We ran DFT-LDA on HfZrSnS₆ (R3) (at p = 0.5 GPa) and found that its calculated VBM–CBM gap is 0.28 eV. We ran HSE06 hybrid DFT on hexagonal La2O3 (P-3m1) (+3.6% shear strain between [1-100] and [0001]) and found that its calculated VBM–CBM gap is 5.26 eV. As measured, unstrained La2O3 (P-3m1) has a band gap of 5.4 eV (single crystal, optical absorption edge). When In₆AlP₅As₂ (R3m) is calculated with BEEF-vdW (remark: doubtful: it includes the strain energy of another functional's geometry), the formation enthalpy is -0.25 eV/atom. When SiGe₃ (R3m) ((0001) plane strained biaxially by +1.5%) is calculated with r2SCAN meta-GGA, the a is 4.026 angstrom, the unit cell dimension c is 38.66 angstrom, the ρ_calc is 4.517 g cm⁻³, the nearest-neighbor distance averaged over all atoms is 2.430 angstrom, the d_min(Ge–first shell) is 2.401 angstrom and the longest Ge bond length in the first coordination shell is 2.464 angstrom. We ran rVV10 on SnBeSe₂ (P6₃mc) and found that its V/N is 24.3 Å^3/atom. When Mo₄GeSi₇ (Pmm2) is calculated with HISS, the electronic density of states near the Fermi level (within about 0.4 eV) is 0.052 states/eV per atom. We ran r2SCAN meta-GGA on cubic perovskite KTaO₃ (+3.6% shear, axes [001] and [110]) (remark: without LO-TO splitting) and found that its top zone-centre optical mode is 547 cm^-1. When unstrained KTaO3 (Pm-3m) is measured, the highest zone-centre phonon is 543 cm⁻¹ (powder, 300 K, infrared reflectivity). We ran DFT (PBEsol) on Sr₂ZnGe₃ (Cm) (remark: without LO-TO splitting) and found that its top zone-centre optical mode is 204 cm^-1.